Simulation summary

PrB6 (Pm-3m) by BLYP => lattice constant a 4.176 Å; vs experimental value: a = 4.133 Å
orthorhombic Cs₂HgCl₄ (Pnma) by r²SCAN+rVV10, corrected for spin-orbit coupling => energy of formation -1.73 eV/atom
perovskite YTiO₃ by BEEF-vdW => volume 11.8 Å³/atom; vs experimental value: volume = 11.55 Å³/atom (293 K, diffraction)
zircon-type DyVO₄ by BEEF-vdW => energy of formation -3.07 eV/atom
tetragonal CoSb₂O₆ (P4₂/mnm) by rVV10 => lattice constant a 4.732 Å, lattice constant c 9.575 Å; vs experimental value: a = 4.64, c = 9.25 Å (trirutile)
chalcopyrite LiGaTe₂ by r²SCAN+D3 => volume 29.3 Å³/atom
γ-TiAl (P4/mmm) by revPBE => bulk modulus 110 GPa; vs experimental value: TiAl (γ, P4/mmm): bulk modulus = 110 GPa (298 K)
chalcopyrite AgAlTe₂ by HSE06 => volume 30.8 Å³/atom; vs experimental value: volume = 29.31 Å³/atom (diffraction)
orthorhombic Eu₃In₂P₄ (Pnnm) by PBE+D3 => volume 23.9 Å³/atom; vs experimental value: volume = 25.59 Å³/atom (90 K, diffraction)
tetragonal SnF₄ (I4/mmm) by HSE06 => lattice constant a 4.092 Å, lattice constant c 8.374 Å; vs experimental value: a = 4.048, c = 7.93 Å (SnF4 type)
MoI2 (Cmce) by optB88-vdW => spin moment of Mo 0.00 μB
lorandite (TlAsS₂) by PBEsol => energy of formation -0.25 eV/atom
α-KHF₂ by r²SCAN+D4 => energy of formation -2.45 eV/atom; vs experimental value: formation enthalpy = -927.8 kJ/mol (298.15 K, evaluated thermochemical table)
hashemite (BaCrO₄) by HSE06+D3 => volume 15.0 Å³/atom; vs experimental value: volume = 15.38 Å³/atom (diffraction)
hexagonal K₂ReH₉ (P-62m) by r²SCAN+rVV10 => cohesive energy 2.90 eV per atom
Fe3Si (Fm-3m) by AM05 => longitudinal speed of sound 6.99 km/s, transverse speed of sound 3.85 km/s, Debye temperature 574 K; vs experimental value: Debye temperature = 435 K
fluorite UO₂ by RPBE => volume 13.6 Å³/atom; vs experimental value: volume = 13.63 Å³/atom (diffraction)
spinel NiCr₂O₄ (Fd-3m) by B3LYP => volume 10.5 Å³/atom; vs experimental value: volume = 10.24 Å³/atom (302 K, diffraction)
1:2 ordered perovskite Ba₃MgTa₂O₉ by r2SCAN => electronic permittivity 4.25
CdIn2S4 (Fd-3m) by HSE06 => calculated band gap 2.24 eV; vs experimental value: band gap = 2.3 eV (spinel)
half-Heusler LiZnP by PBE+D3 => energy of formation -0.60 eV/atom
monoclinic Na₆Si₃OS₈ (P2₁/c), on the r2SCAN structure by HSE06 => calculated band gap 4.60 eV; vs experimental value: Na6Si3OS8 (monoclinic): band gap = 3.57 eV
rocksalt SmS (Fm-3m), 4f electrons in the valence by RPBE => spin moment of Sm 5.68 μB
L12 TiRh₃ by rev-vdW-DF2 => lattice constant a 3.825 Å; vs experimental value: a = 3.823 Å (73 to 80 at% Rh, annealed 1500 C)